DFT results

crystal & space group & case & functional & result & expt. \\
\hline
BaCu2As2 & I4/mmm, #139 & - & LDA & electronic DOS in a window of about ±0.4 eV centered on the Fermi energy 0.439 states/eV per atom & - \\
InGa2P2As & Cm, #8 & (010) surface, 8.0 Å thick & vdW-DF & IP 5.25 eV & - \\
silica & Pna21, #33 & (100) surface, 5.1 Å thick & PBE+D3(BJ) & calculated direct gap Eg,dir 5.670 eV & bulk SiO2 (P42/mnm): optical gap = 8.75 eV (single crystal, 290 K, optical absorption threshold) \\
Ni6PGaSn & P-6 & - & LDA & formation energy from the elements -0.37 eV per atom & - \\
Zr4CN3 & Pm-3m, #221 & neutral C-on-N antisite, supercell of 32 atoms & PBEsol & electronic DOS in a window of about ±0.4 eV centered on the Fermi energy 0.300 states/eV per atom & - \\
ilmenite silver bismuthate & - & - & PBEsol & lattice constant a 5.703 Å; c lattice constant 15.35 Å; crystal density 8.409 g/cm3; avg. NN distance rNN 2.172 Å; mean nearest-neighbour (NN) distance of silver for a coordination number of 6 2.419 Å & a = 5.641, c = 16.118 Å (ilmenite-type, 296 K, neutron powder diffraction), density = 8.18 g/cm³ (ilmenite-type, 296 K, from unit cell, neutron powder diffraction) \\
Li3Ag & P63/mmc, #194 & substitutional Pd on the Ag site, Pd doping level: 16.7% & LDA & electronic DOS in a window of about ±0.4 eV centered on the Fermi energy 0.346 states/eV per atom & - \\
ordered Hg0.5Mg0.5S0.75Se0.25 & P3m1, #156 & substitutional Al on the Hg site (site 1 of 2), Al doping level: 12.5% & PBE & lattice constant a 4.184 Å; c lattice constant 13.58 Å; average distance from the dopant site to its 4 nearest neighbors 2.315 Å; change in average atomic volume -0.755 % & - \\
ordered Al0.8Ga0.2As & Cm, #8 & - & LAK & electron effective mass 0.14 mₑ & - \\
NbSnS4 & C2/m, #12 & - & PBE+D3(BJ) & V/N 21.0 Å³/atom & - \\
ordered Ge0.5SiSn0.5C & Cm, #8 & - & PET-OMAD-S (machine-learned potential) & Debye temperature derived from elastic moduli 509.0 K & - \\
Cr3Si-type trimolybdenum silicide & - & neutral Si-on-Mo antisite, Mo-rich case, periodic cell with 32 atoms & PBEsol & defect formation enthalpy ΔHf 2.55 eV & - \\